MnAl2 (I4/mmm), double counting: fixed, bands: r2scan, kelvin: 600 | r2SCAN+DMFT at 600 K with a fixed double counting | magnetic-ion contribution to the states at the poorer edge of the DMFT gap (0 if there is no gap or a wide band sets it) 0.00 %
orthorhombic intermetallic Fe2Pd3Zn (Cmmm) | DFT-r2SCAN | V/N 13.9 Å3/atom
cubic intermetallic TiNb (Pm-3m) | DFT-r2SCAN | formation energy from the elements 0.09 eV per atom
tetragonal TiRuO4 (titanium ruthenium oxide) (I4_1md) | r2SCAN+U | V/N 10.6 Å3/atom
monoclinic La2TcO5 (lanthanum technetium oxide) (P2_1/c) | DFT-HSE06 | theoretical energy gap 3.12 eV
orthorhombic BaSr2MoSe6 (barium strontium molybdenum selenide) (Pca2_1) | DFT-r2SCAN | total magnetic moment per atom 0.00 μB per atom
trigonal YGeRuO6 (P-31c) | DFT-HSE06 | theoretical minimum direct energy gap 2.70 eV
tetragonal Ti5Mn3C (titanium manganese carbide) (P4/mmm), double counting: fixed, bands: pbesol, kelvin: 600 | PBEsol+DMFT at 600 K with a fixed double counting, paramagnetic | DMFT bandgap Eg in the PM phase 0.0 eV | m*/m_band (DMFT) 1.63 | Sommerfeld coefficient γ per formula unit from DMFT 32.4 mJ/(mol K²) | largest persistent on-site moment along one axis in the paramagnetic DMFT solution 1.34 μB | max. local √⟨m_z²⟩ (DMFT) 2.38 μB
CuB2O4 (P-1) | r2SCAN+U | V/N 8.0 Å3/atom; vs measured: CuB2O4 (I-42d): volume = 8.90 Å³/atom (diffraction)
trigonal FeGaAlRhO6 (P3m1) | r2SCAN+U | largest atomic magnetic moment 4.06 μB | energy by which FM order is favored over the best competing order -1 meV per magnetic atom
CaRuGe2 (P21/m), no spin | DFT-r2SCAN | formation energy from the elements -0.53 eV per atom
tetragonal intermetallic LaMnNi2 (P4/mmm) | DFT-r2SCAN | V/N 18.6 Å3/atom
orthorhombic Cu2(SeO4)F2 (Ccce) | r2SCAN+rVV10 | theoretical density 4.59 g/cm3 | atomization energy per atom 3.71 eV per atom
tetragonal Mn2GaPo (P4/nmm) | DFT-r2SCAN | shear modulus G 12 GPa | tensile modulus 32 GPa
ZrSn2Se6 (P-31m) | r2SCAN+rVV10 | V/N 26.6 Å3/atom
rhombohedral InMoO3 (indium molybdenum oxide) (R3c) | DFT-r2SCAN | formation energy from the elements -1.70 eV per atom